First-principles data

When PbZnSe2 in P-6m2 (under 0.5 GPa pressure) is calculated with rev-vdW-DF2, the cell length a is 4.040 Å, the length of lattice vector c is 17.19 Å, the ρ_calc is 5.885 g/cc, the average nearest-neighbor distance is 2.582 Å, the d_min(Pb–first shell) is 2.818 Å and the maximum first-shell bond length around lead is 2.818 Å.
When WC-type MoP (under 5 GPa pressure) is calculated with GGA-PBE, the cell length a is 3.213 Å, the length of lattice vector c is 3.181 Å, the ρ_calc is 7.413 g/cc, the average nearest-neighbor distance is 2.443 Å, the d_min(Mo–first shell) is 2.443 Å and the maximum first-shell bond length around molybdenum is 2.443 Å. As measured, MoP (WC-type hexagonal, P-6m2) at ambient pressure has a = 3.226 Å (single crystal, 300 K, single-crystal X-ray diffraction). As measured, MoP (hexagonal, P-6m2) at ambient pressure has a density of 7.34 g/cm³ (298 K).